DFT results

TiTaCoAl3 in Amm2, (010) surface, 5.6 Å film
functional: DFT (LDA)
net moment: 0.0 μB per atom

Y2BiSb3O8Br2 in I4mm
functional: DFT-PBEsol
density: 6.686 g/cm³
mean distance to the nearest neighbour: 2.315 Å
lattice constant a: 5.371 Å
lattice constant c: 17.91 Å
mean distance from Bi to its 4 nearest neighbours: 2.270 Å
mean distance from Sb to its 4 nearest neighbours: 2.147 Å

α-quartz GeO2 in P3121, (0001) surface, 13.4 Å film
functional: DFT-r2SCAN
remark: doubtful: it includes the strain energy of another functional's geometry
surface energy: 0.6 J/m²

AgTiGe, (10-10) film, about 12 Å thick (on the ordered crystal's own axes), with Tl for the outermost Ag
functional: DFT-PBE
net moment: 0.0 μB per atom

vacancy-ordered double perovskite Cs2PtBr6(110) surface, film 7.5 angstroms in thickness
functional: PBE0@PBE
ionization potential: 7.6 eV

W3MoSi8(010) surface in Cmmm, film 7.8 angstroms in thickness
functional: DFT-PBEsol
surface energy: 2.7 J/m²

cuprite Cu2O(111) surface, film 5.0 angstroms in thickness
functional: DFT-PBE
ionization potential: 5.2 eV
expt.: ionisation energy 5.54 eV (cuprite, simple cubic, (111) face, 300 K, photoemission with 6 eV laser light)

ZnSiSb2 in R3m, (11-20) surface, 4.3 Å film
functional: DFT-PBEsol
ionization potential: 5.1 eV

Na3Sn in I4/mmm
functional: PET-OMAD-S (machine-learned potential)
volume: 27 Å³ per atom

MnNiTe2 in P-3m1
functional: MS2
remark: doubtful
density of states within about 0.2 eV of the Fermi level: 0.436 states/eV per atom
mean Fermi velocity: 3.944 10⁵ m/s
spin polarisation near the Fermi level: 44.62 %
largest spin moment on one atom: 3.636 μB

HfZrS4 in P2/m, atomically thin sheet, 2-layer
functional: PBE+D3(BJ)
cleavage energy: 0.4 J/m²

MgInAlO4 in R3m, Ge incorporated on the Al sublattice, 1 of 4 replaced
functional: MACE-MPA-0 (machine-learned potential)
substitution energy: 4.6 eV

TiSSe in P3m1, atomically thin sheet, 2-layer
functional: PBE+D3(BJ)
mean distance to the nearest neighbour: 2.452 Å
height between the outermost atoms: 8.781 Å
mean spacing of the layers: 5.785 Å

MgZn2Cd2O5 in Cm
functional: HSE06@PBE
calculated band gap: 2.0 eV

TiInO3 in R3c
functional: PW91
remark: doubtful: it includes the strain energy of another functional's geometry
energy of mixing from In2O3 and Ti2O3 in the R-3c structure: 88.98 meV/atom

Ga3SbAs2 in P3m1, (11-20) surface, 6.3 Å film
functional: DFT-PBE
surface energy: 0.5 J/m²

HfTi3N4 in Cmmm, Zr substituting for Ti (site 1 of 2), 1 in 12
functional: PET-OMat-S (machine-learned potential)
substitution energy: 0.1 eV

CaSi, (001)-oriented slab, thickness ≈ 10 Å
functional: DFT-PBEsol
remark: doubtful
density of states within about 0.2 eV of the Fermi level: 0.253 states/eV per atom

SbSeI in Pnma, neutral missing I atom, supercell size: 24 atoms, reference: pure elements
functional: PET-OMat-S+D3(BJ) (machine-learned potential)
defect formation energy: 2.0 eV

TiAl2, (010) film, about 12 Å thick, with Co for the outermost Al
functional: DFT-PBE
work function: 3.9 eV

IrPtSi2 in Pmc21
functional: DFT-PBE
calculated band gap: 0.0 eV

KLiTa2O6 in R3
functional: DFT-PBE
lattice constant a: 5.634 Å
lattice constant c: 14.09 Å

Cs4ZnHgCl8 in Pm
functional: PET-OMat-S (machine-learned potential)
transverse speed of sound in a polycrystal: 0.935 km/s
elastic Debye temperature: 91.91 K

YAl2 in Fd-3m, Pb incorporated on the Al sublattice, 1 of 16 replaced
functional: MACE-MPA-0 (machine-learned potential)
substitution energy: 1.1 eV